{"compound": "Mn1 Rh1 Si1", "space_group": "Pnma", "method": "r2SCAN", "shear modulus G [GPa]": 77, "E-modulus [GPa]": 197}
{"compound": "Bi2 Fe4 O9", "space_group": "Pbam", "method": "r²SCANh", "average volume per atom [Å³ per atom]": 13.5, "experimental value": "volume 13.34 Å³/atom (diffraction)"}